{"compound": "H4FeO2Cl2", "space_group": "C2/m", "method": "r2SCAN+rVV10", "magnetic moment per atom [Bohr magnetons per atom]": 0.44, "experiment": "saturation moment per atom = 0.4722 μB (in a saturating field, 4 K, static-field magnetization)"}
{"compound": "C10H14N4NiO10", "space_group": "P-1, No. 2", "system": "under an applied pressure of 2 GPa", "method": "HSEsol", "magnetic moment per atom [Bohr magnetons per atom]": 0.05}
{"compound": "KCuPS4", "space_group": "I-4, No. 82", "method": "DFT (PBEsol)", "remark": "doubtful: the smearing may have much effect on the result", "magnetic moment per atom [Bohr magnetons per atom]": 0.13}
{"compound": "Rb2FeSe2", "space_group": "Ibam, No. 72", "method": "HSE06 hybrid DFT", "magnetic moment per atom [Bohr magnetons per atom]": 0.80}
{"compound": "Co7Ge", "space_group": "Fm-3m, No. 225", "method": "DFT (PBEsol)", "magnetic moment per atom [Bohr magnetons per atom]": 1.19}
{"compound": "CeAs5", "space_group": "P21/m, No. 11", "system": "under an applied pressure of 3 GPa", "method": "DFT (PBEsol)", "magnetic moment per atom [Bohr magnetons per atom]": 0.05}
{"compound": "Cs2IrF6", "space_group": "Fm-3m, No. 225", "system": "(111) in-plane biaxial strain of +3%", "method": "vdW-DF-C09", "magnetic moment per atom [Bohr magnetons per atom]": 0.11}
{"compound": "Co2Ag2Ir3", "space_group": "Cm", "system": "+1.6% biaxial strain in the (001) plane", "method": "HSE06 hybrid DFT", "remark": "doubtful: it relaxed to a cell whose proportions differ from the given one's by over 8%", "magnetic moment per atom [Bohr magnetons per atom]": 0.89}
{"compound": "TiVF6", "space_group": "I4/mmm, No. 139", "method": "DFT (PBEsol)", "magnetic moment per atom [Bohr magnetons per atom]": 0.00}
{"compound": "CrBr2", "space_group": "Cmc21", "method": "rVV10", "remark": "not the ground state", "magnetic moment per atom [Bohr magnetons per atom]": 1.33}
{"compound": "Mn3Pt2Fe3", "space_group": "R-3m, No. 166", "system": "under an applied pressure of 3 GPa", "method": "HISS", "remark": "not the ground state; doubtful: the run may have ended in a false, metastable or unconverged electronic or spin state", "magnetic moment per atom [Bohr magnetons per atom]": 2.28}
{"compound": "WVSSe2Te", "space_group": "P3m1, No. 156", "method": "rev-vdW-DF2", "magnetic moment per atom [Bohr magnetons per atom]": 0.13}
{"compound": "NiZrO3", "space_group": "R-3", "method": "HSE06 hybrid DFT", "magnetic moment per atom [Bohr magnetons per atom]": 0.00}
{"compound": "RuTiTaO6", "space_group": "P42nm, No. 102", "system": "-1.5% equibiaxial strain in (001), other strain components zero", "method": "r2SCAN meta-GGA", "magnetic moment per atom [Bohr magnetons per atom]": 0.11}
{"compound": "Ag2MnSnS4", "space_group": "I-4", "method": "optB88-vdW", "magnetic moment per atom [Bohr magnetons per atom]": 0.00}
{"compound": "YCoGe", "space_group": "P63/mmc", "system": "on the lattice of UCoGe", "method": "HSE06 hybrid DFT", "magnetic moment per atom [Bohr magnetons per atom]": 0.24}
{"compound": "Nb3Mn5Co3Zn", "space_group": "P3m1, No. 156", "system": "ε_[0001] = +0.75%, uniaxial", "method": "DFT (PBEsol)", "magnetic moment per atom [Bohr magnetons per atom]": 0.09}
{"compound": "La2Fe2O3S2", "space_group": "I4/mmm", "system": "+2.4% uniaxial strain along [110], other dimensions held", "method": "r2SCAN meta-GGA", "magnetic moment per atom [Bohr magnetons per atom]": 0.89}
{"compound": "BaMn2F6", "space_group": "P-31m", "system": "spins up-up-down", "method": "mBEEF", "magnetic moment per atom [Bohr magnetons per atom]": 0.37}
{"compound": "Mn2Ga2Si", "space_group": "P-3m1, No. 164", "method": "DFT (PBEsol)", "magnetic moment per atom [Bohr magnetons per atom]": 0.71}
{"compound": "Li2MnTeO6", "space_group": "R3, No. 146", "system": "moments aligned in the same direction", "method": "HSE06 hybrid DFT", "magnetic moment per atom [Bohr magnetons per atom]": 0.30}
{"compound": "TaMnIrRh", "space_group": "I-4m2, No. 119", "method": "PBEsol+SOC", "magnetic moment per atom [Bohr magnetons per atom]": 0.00}
{"compound": "MnFe", "space_group": "P-6m2, No. 187", "system": "64% unlike-species pairs, P-6m2 ordering", "method": "rev-vdW-DF2", "magnetic moment per atom [Bohr magnetons per atom]": 2.97}
{"compound": "MnBiO4", "space_group": "I41/amd, No. 141", "system": "up-down-up-down spin configuration", "method": "DFT-LDA", "magnetic moment per atom [Bohr magnetons per atom]": 0.00}
{"compound": "K2CrAs2O8", "space_group": "Pba2, No. 32", "method": "r2SCAN meta-GGA", "magnetic moment per atom [Bohr magnetons per atom]": 0.15}
{"compound": "VMo2TaSe8", "space_group": "P3m1, No. 156", "method": "mBEEF", "magnetic moment per atom [Bohr magnetons per atom]": 0.15}
{"compound": "C14H20MnN2O10", "space_group": "P-1, No. 2", "method": "LDA+U", "magnetic moment per atom [Bohr magnetons per atom]": 0.11}
{"compound": "MnNi2As", "space_group": "P4/mmm, No. 123", "system": "(001) in-plane biaxial strain of -2.4%", "method": "r2SCAN meta-GGA", "magnetic moment per atom [Bohr magnetons per atom]": 0.04}
{"compound": "spinel Ni2GeO4", "system": "ε_[110] = +1.5%, uniaxial", "method": "PBEsol+U", "magnetic moment per atom [Bohr magnetons per atom]": 0.57}
{"compound": "hexagonal Co3N", "method": "DFT (PBEsol)", "magnetic moment per atom [Bohr magnetons per atom]": 0.62}
{"compound": "V2MnPd9", "space_group": "P4/mmm, No. 123", "method": "r2SCAN+rVV10", "magnetic moment per atom [Bohr magnetons per atom]": 0.57}
{"compound": "W2CoPtNi2", "space_group": "P4mm, No. 99", "method": "HSE06 hybrid DFT", "magnetic moment per atom [Bohr magnetons per atom]": 0.47}